With DFT-LDA, we obtain for Sn<sub>6</sub>CuAg<sub>5</sub> (space group No. 164) (under biaxial strain of -1.5% in the (0001) plane) (remark: doubtful) an energy relative to the unstrained cell of 5.152 meV/atom.
Calculations on SnPb<sub>4</sub>Se<sub>5</sub> (space group No. 139) (under biaxial strain of +2.4% in the (001) plane) with DFT (PBEsol) yield a strain normal to the (001) plane of -0.420 %.
Calculations on Ge2STe (space group Cm) (-3% biaxial strain in the (100) plane) with DFT (PBE) yield an energy relative to the unstrained cell of 12.02 meV/atom and a mean in-plane stress, positive in tension of -2.469 GPa.
With DFT (PBEsol), we obtain for TaNb<sub>3</sub>O<sub>8</sub> (space group No. 65) (lattice parameters set to Nb<sub>3</sub>VO<sub>8</sub> values) a density of states within about 0.4 eV of the Fermi level of 0.467 states/eV per atom.
Calculations on In<sub>4</sub>P<sub>3</sub>As (space group No. 8) with PW91 (remark: doubtful: it includes the strain energy of another functional's geometry) yield a formation energy of -0.26 eV per atom.
As measured, PbSnO3 (Fd-3m) has a band gap of 2.8 eV (powder, UV-vis diffuse reflectance). Calculations on cubic perovskite lead metastannate with GW (G0W0 from PBE) yield a calculated smallest direct gap of 3.732 eV.
Calculations on ruthenium aluminide (space group No. 221) (lattice parameters set to RuSi values) with DFT-LDA yield a density of states within about 0.2 eV of the Fermi level of 0.695 states/eV per atom and a mean Fermi velocity of 6.225 10⁵ m/s.
With DFT-LDA, we obtain for Hf<sub>3</sub>Sn<sub>4</sub>GeN<sub>8</sub> (space group No. 6) (under biaxial strain of +1% in the (100) plane) a volume of 15.7 Å³ per atom.
With DFT (PBEsol), we obtain for a nanosheet of germanium selenide (isotropic in-plane strain of +0.5%) an electron affinity of 3.46 eV.
With GFN1-xTB (tight binding), we obtain for Si<sub>5</sub>Ge<sub>3</sub> (space group No. 215) (under biaxial strain of -2.4% in the (111) plane) an energy relative to the unstrained cell of 14.16 meV/atom and a mean in-plane stress, positive in tension of -4.250 GPa.
With DFT (PBEsol), we obtain for breithauptite (nickel antimonide) (P63/mmc symmetry prior to optimization) an elastic constant C13 of 89.35 GPa, an elastic constant C33 of 200.3 GPa, an elastic constant C44 of 69.60 GPa, a Poisson's ratio (Hill average) of 0.308, a longitudinal speed of sound in a polycrystal of 4.795 km/s and a transverse speed of sound in a polycrystal of 2.526 km/s.
Measurements on CdO (Fm-3m) find a Debye temperature of 255 K (NaCl structure, diffraction, divalent-ion scattering factors, X-ray Debye-Waller factors). With DFT-LDA, we obtain for monteponite (cadmium oxide) a longitudinal speed of sound in a polycrystal of 5.212 km/s, a transverse speed of sound in a polycrystal of 2.446 km/s and an elastic Debye temperature of 354.0 K.
Calculations on hexagonal Li3P (space group P63/mmc) (+2% biaxial strain in the (0001) plane) with revPBE+D3(BJ) (remark: without LO-TO splitting) yield a highest zone-center phonon frequency of 565 cm⁻¹.
With MACE-MPA-0 (machine-learned potential), we obtain for VTiO<sub>4</sub> (space group No. 65) a volume of 10.6 Å³ per atom.
Calculations on Ta<sub>2</sub>AsP (space group No. 44) with DFT (PBE) yield a volume of 16.7 Å³ per atom.
Calculations on GeSi<sub>3</sub>O<sub>8</sub> (space group No. 12) (P = 6 GPa) with r2SCAN meta-GGA yield a mean electron effective mass of 0.48 electron masses.